DFT results

crystal, space group, system, functional, remark, result, observed
MgScZr2N, "P4/mmm, No. 123", -, r2SCAN+SOC, -, atomic volume 18.3 Å³ per atom, -
HfZrZnAg, P4mm, -, r²SCAN, -, "N(E) within ~0.2 eV of EF 0.371 states/eV per atom; average electron speed at the Fermi level 4.876 10⁵ m/s; direction-averaged ωp 3.619 eV; ħω_p,ab 4.034 eV; c-axis Drude plasma frequency 2.600 eV; direction-averaged resistivity scaling figure of merit (ρ0λ) 20.25 10⁻¹⁶ Ω m²", -
V2CSn, "R-3m, No. 166", -, r2SCAN+SOC, -, formation energy from the elements -0.39 eV atom⁻¹, -
GaBAs2, "R3m, No. 160", -, PET-OMat-S (machine-learned potential), -, atomic volume 18.7 Å³ per atom, -
ordered Mo0.25W0.75O3, "Pm, No. 6", ε_biax = +0.8% in the (001) plane, r²SCAN, doubtful: two programs disagree under PBEsol, calculated Eg^dir 1.424 eV, -
HfCuGaAl, "Pmmm, No. 47", -, r²SCAN, without LO-TO splitting, top zone-centre optical mode 331 cm-1, -
Sr2HgP2, "I4/mmm, No. 139", -, PBEsol+D3, without LO-TO splitting, top zone-centre optical mode 349 cm-1, -
ordered Cd0.5Hg0.5Sn0.5Ge0.5As2, "I-4, No. 82", -, r²SCAN, -, theoretical density 6.209 g cm⁻³; mean nearest-neighbor separation 2.534 Å; cell length a 5.913 Å; unit-cell parameter c 12.30 Å; average nearest-neighbor distance around Cd (CN = 4) 2.624 Å; average nearest-neighbor distance around Hg (CN = 4) 2.629 Å, -
BeAg2HfTe3Se, "P1, No. 1", -, GGA-PBEsol, -, calculated Eg^dir 1.362 eV, -
Cd2Mg2SeTe3, R3m, -, GGA-PBEsol, -, compression modulus 40 GPa, -
Ta2Nb3WC4, "Pm, No. 6", -, PET-MAD-S 1.6 (machine-learned potential), -, formation energy from the elements -0.61 eV atom⁻¹, -
ordered HfS1.25Te0.75, "Pm, No. 6", -, HISS+SOC, doubtful, calculated Eg^dir 0.569 eV, -
ordered Hg0.2Zn0.8Te, "I-4m2, No. 119", -, HSE06, -, lowest zone-centre optic mode frequency (negative when imaginary) 27.79 cm-1, -
Ba4H4AtCl3, "I4mm, No. 107", -, GGA-PBEsol, -, atomic volume 24.3 Å³ per atom, -
rock-salt SrO, Fm-3m, +1.2% shear strain between [001] and [110], r²SCAN, -, E(ε) − E(0) 0.449 meV/atom; shear stress component 0.658 GPa, -
Nb2WMo, P4mm, -, r²SCAN, -, theoretical density 11.54 g cm⁻³; mean nearest-neighbor separation 2.770 Å; cell length a 3.213 Å; unit-cell parameter c 6.487 Å; mean bond length between the Nb site and its 14 nearest neighbours 2.989 Å, -
La2Y2O4TeSe, "Amm2, No. 38", ε_biax = +1% in the (001) plane, MACE-MPA-0+D3(BJ) (machine-learned potential), -, E(ε) − E(0) 2.298 meV/atom; mean in-plane stress (negative in compression) 1.853 GPa, -
cinnabar-type HgSe, -, ε_biax = +3% in the (11-20) plane, LDA, without LO-TO splitting, top zone-centre optical mode 208 cm-1, unstrained HgSe (F-43m): highest zone-centre phonon 132 cm⁻¹ (far-infrared reflectivity)
ZrMo3C4, "I4/mmm, No. 139", -, GAM, -, N(E) within ~0.2 eV of EF 0.564 states/eV per atom, -
V2MoAu, "P4/mmm, No. 123", cell parameters taken from Ti2MoAu, r²SCAN, -, mean nearest-neighbor separation 2.719 Å; mean bond length between the V site and its 14 nearest neighbours 2.949 Å, -
PbHOBr, "P6_3mc, No. 186", -, vdW-DF2, -, formation energy from the elements -1.28 eV atom⁻¹, -
RbLiHgTe2, I-4m2, -, GGA-PBEsol, -, lowest zone-centre optic mode frequency (negative when imaginary) 45.24 cm-1, -
VInF3, "Pm-3m, No. 221", ε_biax = -3% in the (111) plane, GGA-PBEsol, -, net spin moment 0.00 Bohr magnetons per atom, -
LiNbO3-type ZnSnO3, -, uniaxial strain ε = +4.5% along [1-100], r²SCAN, -, atomic volume 11.4 Å³ per atom, -